C5H4IN2O2Rh (P21/c): calculated and measured properties

Volume: calculated: r2SCAN+rVV10 14.35 Å³/atom | measured: 15.09 Å³/atom (180 K, diffraction)